| Compound | Space group | System | observed | Method | Remark | Result |
|---|---|---|---|---|---|---|
| Ga8Te5Se3 | Pm | Pm atomic arrangement with 53% mixed pairs | - | r²SCAN+D3(BJ) | - | calculated Eg^dir 0.779 eV |
| Ag2SbScSe4 | Ama2 | - | - | r²SCAN | - | ΔEf -0.58 eV per atom |
| NiCo3Ti2Si4 | C222 | - | - | GGA-PBEsol | - | θD^el 558.2 K |
| La3MgO | Pm-3m | - | - | WC | - | calculated band gap 0.00 eV |
| Zr3Hf3N2 | R32 | at 9 gigapascals | - | N12 | - | DOS within ~0.2 eV of EF 0.742 states/eV per atom |
| SrCo4P3 | P4/mmm | - | - | GGA-PBEsol | - | ΔEf -0.80 eV per atom |
| BiSr2SbO6 | R-3 | - | - | HSE | - | unit cell dimension a 5.995 Å; length of lattice vector c 14.25 Å; density 6.760 g/cc; avg. NN distance rNN 2.130 Å; smallest first-neighbour distance of antimony 1.996 Å; maximum distance from Sb to its first-shell neighbors 1.996 Å |
| In2GaAlN4 | Imm2 | - | - | GLLB-SC | - | conduction-band effective mass 0.17 m_0 |
| Y4Ba3O9 | R3 | ε_biax = +1.2% in the (0001) plane | unstrained Y4Ba3O9 (R3): band gap = 5.59 eV (powder, diffuse reflectance) | HSE | - | calculated Eg^dir 4.866 eV |
| WHfSe4 | P-3m1 | - | - | HSE | - | calculated band gap 0.00 eV |
| C3H9ClSi | P21/m | - | - | r²SCAN+D3(BJ) | doubtful | directionally averaged hole effective mass (harmonic mean) 2.035 m_0 |
| LaZn2Si2 | P4/mmm | - | - | r²SCAN | - | mean atomic volume 18.7 A^3/atom |